Computed values

1. PbSiGe2 in R3m: WC D(E) averaged from about 0.2 eV below to about 0.2 eV above E_F 0.141 states/eV per atom
2. α-cristobalite SiO2 in P41212: vdW-DF-C09 atomic volume 12.1 Å^3/atom; vs experiment: volume 14.35 Å³/atom (diffraction)
3. AgRu3 in Pm-3m: DFT-LDA (remark: doubtful) atomic volume 13.9 Å^3/atom
4. V4Ni4SnSi3 in P-43m: PET-OMat-S (machine-learned potential) ΔH_f -0.26 eV atom⁻¹
5. CsPt2Se3 in R-3m: r2SCAN meta-GGA ΔH_f -0.79 eV atom⁻¹
6. Hf3SnSe4Te4, 2D form: DFT-LDA (remark: doubtful) D(E) averaged from about 0.2 eV below to about 0.2 eV above E_F 0.207 states/eV per atom
7. beta-K2Hg3Sn2S8: PET-OMat-S (machine-learned potential) G_VRH 5.83 GPa, Young's modulus (Voigt–Reuss–Hill average) 15.36 GPa, Hill-averaged Poisson ratio 0.318, isotropic aggregate V_P 2.244 km s⁻¹, aggregate shear-wave velocity V_S 1.159 km s⁻¹, elastic Debye temperature θ_D 124.4 K
8. Ge2SbAsTe5 in P3m1, (0001) plane strained biaxially by +1.5%: HSE06@PBE (remark: doubtful: the step to a band edge, which was taken from another method's bands, may not hold here) calculated bandgap 0.37 eV
9. Au6AsPO8 in P23: vdW-DF ΔH_f -0.49 eV atom⁻¹
10. InGaSSe in P3m1: PET-OMat-S+D3(BJ) (machine-learned potential) atomic volume 25.4 Å^3/atom
11. Zn2InAl3O8 in Cm: HSE06@PBE calculated minimum direct energy gap 4.127 eV
12. InGa3Se3S in P3m1: MS2 calculated bandgap 1.09 eV
13. BaHfSe2 in R3m: MACE-MPA-0 (machine-learned potential) ΔH_f -1.01 eV atom⁻¹
14. InSr2VO6 in P4/mmm: DFT (PBE) ΔH_f -2.33 eV atom⁻¹
15. KMnH3 in Pm-3m: r2SCAN meta-GGA maximum local spin moment 4.246 μ_B
16. Sn2SO5 in C2/m: r2SCAN meta-GGA electron band mass 0.66 m_0
17. W2Nb2C3 in I4/mmm: DFT (PBEsol) ΔH_f -0.24 eV atom⁻¹
18. TaRu2Co in P4/mmm: DFT (PBEsol) ρ_0λ averaged over transport directions 5.747 10⁻¹⁶ Ω m², bulk resistivity × MFP, basal plane 5.650 10⁻¹⁶ Ω m², ρλ figure of merit for c-axis transport 5.952 10⁻¹⁶ Ω m², Hill-averaged Poisson ratio 0.297, isotropic aggregate V_P 5.920 km s⁻¹, aggregate shear-wave velocity V_S 3.182 km s⁻¹
19. InGaSTe in Fmmm: SevenNet-0 (machine-learned potential) softest optical mode frequency at q = 0 (negative if unstable) -75.44 cm^-1
20. Ti3NiSi4 in Pm, uniaxial strain ε = +1.5% along [010]: WC D(E) averaged from about 0.2 eV below to about 0.2 eV above E_F 0.477 states/eV per atom
21. CuAu-ordered Ga2AsSb in P-4m2, (001) plane strained biaxially by +1.2%: r2SCAN+SOC atomic volume 26.1 Å^3/atom
22. hexagonal CsMgCl3 in P63/mmc, -2.4% biaxial strain in the (0001) plane: DFT (PBE) a-axis length 7.268 Å, lattice constant c 6.284 Å, theoretical density 3.045 g/cm^3, mean nearest-neighbour (NN) spacing 2.739 Å, minimum first-shell coordination distance d_min of Cs 3.637 Å, maximum first-shell Cs–neighbour separation r_max 3.855 Å; vs experiment: unstrained CsMgCl3 (hexagonal, CsNiCl3 type, P63/mmc): a = 7.269, c = 6.187 Å (single crystal, X-ray diffraction), density 3.07 g/cm³ (single crystal, directly measured density)
23. Ru4Pt in P-3m1: DFT (PBE) atomic volume 14.2 Å^3/atom
24. Sn2SSe3 in P-3m1: PBE+D3(BJ) atomic volume 24.8 Å^3/atom